First-principles data

With DFT-r2SCAN, we obtain for TiWSi (space group Pnma, no. 62) a transport spin polarization (negative if minority spins dominate) of 0.00 %, an ωp,min over all directions of 2.71 eV, a largest principal plasma frequency of 3.63 eV, a resistivity scaling figure of merit ρ0 × λ of 19.4 10⁻¹⁶ Ω m², a (ρλ)_min (best transport axis) of 15.4 10⁻¹⁶ Ω m² and a (ρλ)_max (worst axis) of 25.3 10⁻¹⁶ Ω m².
Calculations on LaMg4Ni (space group Pmma) with DFT-r2SCAN yield a γ (most stable face and termination) of 0.88 J m-2 and an electron work function for the energetically most favorable surface orientation and termination of 3.27 eV.
In the lab, TiIr (phase not stated) shows a band gap of 0 eV (a metal, no gap). Calculations on TiIr (space group P4/mmm) with DFT-r2SCAN yield a calculated bandgap energy of 0.0 eV.
With r²SCAN+rVV10, we obtain for BiCoS (space group P2₁3, no. 198) a D_calc of 9.54 g/cm^3, an E_compound − E_competing phases of 114 meV per atom and a cohesive energy per atom of 3.73 eV per atom.
Calculations on the (110) surface of Ag2BeGeSe4 (space group I-42m) with r²SCAN+rVV10 (remark: perhaps lowered by a distortion) yield a surface energy σ of 0.5 J m-2.
Calculations on KPtIn₃ (space group I4mm, no. 107) with r²SCAN+rVV10 yield a net magnetization of 0.0 μB/atom.
With DFT-r2SCAN, we obtain for a (101̄2)-oriented ZrTc₂ surface (space group P6₃/mmc, no. 194) a work function φ of 4.0 eV.
Calculations on Co₄Rh (space group I4/m, no. 87) with DFT-r2SCAN yield a D_calc of 9.60 g/cm^3, an E_compound − E_competing phases of -4 meV per atom, a cohesive energy per atom of 4.89 eV per atom and an electronic density of states at the Fermi level N(EF) of 0.76 per eV per atom.
Calculations on half-Heusler ScAuSn (space group F4̄3m, no. 216) with DFT-HSE06 yield a calculated Eg^dir of 1.72 eV and a bandgap calculated with spin–orbit coupling (SOC) of 0.17 eV.
With DFT-r2SCAN, we obtain for HfZrO₄ (space group P1̄, no. 2) a D_calc of 7.93 g/cm^3, an E_compound − E_competing phases of 1 meV per atom and a cohesive energy per atom of 7.68 eV per atom.
With DFT-r2SCAN, we obtain for Li₃MnCr₂O₆ (space group P1̄, no. 2) a calculated bandgap energy of 1.6 eV.
Calculations on a (102)-oriented Mn₂Ni surface (space group I4/mmm, no. 139) with DFT-r2SCAN yield a surface energy σ of 1.8 J m-2.
Calculations on interstitial Cl in Ni5Ge3 (space group C2/c) with DFT-r2SCAN (remark: with the framework broken) yield an Eb of one added Cl atom of -2.55 eV.
Experimentally, SiC (P63mc) has a band gap of 3.2 eV (2H). With HSE06 with spin-orbit coupling, we obtain for wurtzite SiC a HSE06 band gap including spin-orbit coupling of 3.16 eV, a valence-band-edge spin splitting calculated with HSE06 of 0.000 meV, a linear-in-k spin-splitting parameter of the valence band edge from HSE06 of 0.00 eV Å, a relative weight of the Rashba component in the HSE06 valence-band-edge spin texture of 0.00 %, a HSE06 spin splitting at the conduction band minimum of 0.000 meV and a ΔE_valley (VBM, HSE06) of 0.000 meV.
With DFT-r2SCAN, we obtain for Tl₂Nb₃Se₆ (space group P6̄2m, no. 189) a mean surface energy of the equilibrium morphology of 0.28 J m-2, a surface area fraction of the dominant form on the equilibrium crystal shape of 71 %, a flatness of the Wulff construction of 4.67, an elongation of the equilibrium crystal shape of 1, a sphericity Ψ of the equilibrium particle shape of 0.62 and a 5 nm particle formation energy of -0.852 eV per atom.
Experiment gives MgSiP2 (I-42d) a band gap of 2.2 eV. With QSGW, we obtain for chalcopyrite MgSiP₂ (space group I4̄2d, no. 122) an Eg^dir (QSGW) of 2.65 eV.
With r²SCAN+rVV10, we obtain for the V_Zn⁰ defect in MgZnSe₂ (space group Pmn2₁, no. 31) (Zn-rich) a formation energy of 4.2 eV.
Calculations on HoAuIn (space group P6̄2m, no. 189) with DFT-r2SCAN (remark: 4f levels left out) yield a calculated bandgap energy of 0.0 eV.
With r²SCAN+U, we obtain for the (001) surface of MnB2O4 (space group Pbcn) a surface energy σ of 0.5 J m-2.
With DFT-r2SCAN, we obtain for TaW₄N₆ (space group P6₃/mcm, no. 193) a modulus of rigidity of 222 GPa and a tensile modulus of 547 GPa.
Measurements on BaY2PdO5 (P4/mbm) find a volume of 13.78 Å³/atom (diffraction). Calculations on BaY₂PdO₅ (space group P4/mbm, no. 127) with HSEsol yield a V/N of 13 Å^3/atom.
Calculations on BaCaO2 (space group R-3m) (ion: H, by: interstitial, directions: 1) with a learned potential (on structures that it relaxed and DFT didn't) yield a ML-potential diffusion barrier for interstitial hydrogen along the most favourable path of 0.47 eV.
With a learned potential, in random cells that it relaxed and DFT didn't, we obtain for Pt₂Ga₂Al (space group P3̄m1, no. 164) (pair: Al Ga) an ordering energy ΔE_ord from a machine-learned interatomic potential, in cells optimised with that potential and not with DFT of 4 meV per atom.
In the lab, GaTe (monoclinic, C2/m) shows a density of 5.44 g/cm³. Calculations on GaTe (space group R3̄m, no. 166) with r²SCAN+D4 yield a D_calc of 5.35 g/cm^3 and an E_compound − E_competing phases of 5 meV per atom.
With r²SCAN+U, we obtain for a (112̄0)-oriented Sr₂PbV₂O₈ surface (space group R3m, no. 160) a surface energy σ of 0.6 J m-2.
When Sr2NiMoO6 (I4/m) is measured, the volume is 12.16 Å³/atom (diffraction). Calculations on Sr₂NiMoO₆ (space group C2/m, no. 12) with DFT-HSE06 yield a V/N of 12 Å^3/atom.
Calculations on Ba₃Ca₄Au₄ (space group Immm, no. 71) with r²SCAN+rVV10 yield a D_calc of 6.34 g/cm^3, an E_compound − E_competing phases of 34 meV per atom, a cohesive energy per atom of 3.39 eV per atom and an electronic density of states at the Fermi level N(EF) of 0.77 per eV per atom.
With r²SCAN+U, we obtain for Fe₈VO₄(PO₄)₇ (space group P1, no. 1) a net magnetization of 0.0 μB/atom.
Calculations on lautite (CuAsS) (space group Pnma, no. 62) with DFT-HSE06 yield a calculated bandgap energy of 0.6 eV.
With DFT-r2SCAN, we obtain for a (331)-oriented L21 Co₂TaAl surface a surface energy σ of 3.0 J m-2.
With r²SCAN, against HSE06's band edges, we obtain for the Naᵢ defect in Zn₃TeS₂ (space group Cc, no. 9) a donor energy level below the bottom of the conduction band of 0.05 eV, an acceptor energy level EA measured from the top of the valence band of 2.53 eV and a deepest defect level measured from the nearest band edge of 0.05 eV.
Calculations on L12 VAl₃ with DFT-r2SCAN yield a modulus of rigidity of 71 GPa and a tensile modulus of 174 GPa.